Simulation summary

monoclinic ordered Zr0.4Ti0.6N (C2/m, no. 12), -1.2% axial strain in the [001] direction by PBE → volume 11 Å³/atom
orthorhombic Ni2PbO3 (Cmmm, no. 65) by PBEsol → net moment 0.1 μB/atom
tetragonal Zn2NaGe2 (I4/mmm, no. 139), +1% axial strain in the [001] direction by MACE-MPA-0 (machine-learned potential) → lowest optical phonon at the zone centre (negative if imaginary) 18.86 cm⁻¹
monoclinic Sn4Cu3Au4Pd (C2/m, no. 12) by PBEsol → calculated band gap 0.0 eV
trigonal AlCoPd2 (P3m1, no. 156), under an applied pressure of 2.5 GPa by BLYP → density of states within about 0.2 eV of the Fermi level 0.864 states/eV per atom, mean Fermi velocity 3.085 10⁵ m/s, spin polarisation near the Fermi level -45.72 %, largest spin moment on one atom 1.147 μB
orthorhombic gallium orthoniobate (Cmmm, no. 65), (001)-plane biaxial strain: +1.5% by PET-OMat-S+D3(BJ) (machine-learned potential) → energy relative to the unstrained cell 5.298 meV/atom, mean in-plane stress, positive in tension 4.866 GPa
hexagonal B2NAs (P-6m2, no. 187) by SCAN (remark: doubtful: it includes the strain energy of another functional's geometry) → energy of formation 0.6 eV/atom
tetragonal Pt2Co3Mn3 (P4mm, no. 99), (001)-plane biaxial strain: -1% by r2SCAN (remark: not the ground state) → density of states within about 0.2 eV of the Fermi level 0.521 states/eV per atom, spin polarisation near the Fermi level -37.21 %, largest spin moment on one atom 3.876 μB, mean in-plane stress, positive in tension -0.960 GPa
w-boron nitride (P63mc, no. 186), (0001)-plane biaxial strain: -0.75% by PBE → volume 6 Å³/atom; vs lab value: unstrained BN (F-43m): volume = 5.91 Å³/atom (diffraction)
monoclinic In2AuNi (P2/m, no. 10) by PBEsol → shortest distance from In to its first shell of neighbours 2.626 Å, longest distance from In to its first shell of neighbours 2.963 Å
tetragonal MoCrC2 (P4/mmm, no. 123) by PBEsol → calculated band gap 0.0 eV
Si7Ge (P-43m) by r2SCAN → volume 20 Å³/atom
tetragonal dysprosium orthoniobate (I41/amd, no. 141) by HSE06 → net moment 0.8 μB/atom
hexagonal cobalt monophosphide (P-6m2, no. 187) by LDA → volume 11 Å³/atom; vs lab value: CoP (Pnma): volume = 11.66 Å³/atom (diffraction)
PtNi2 (P-3m1) by PBEsol → volume 12 Å³/atom
trigonal ScGeBi3Te7 (P3m1, no. 156) by r2SCAN+rVV10 → volume 33 Å³/atom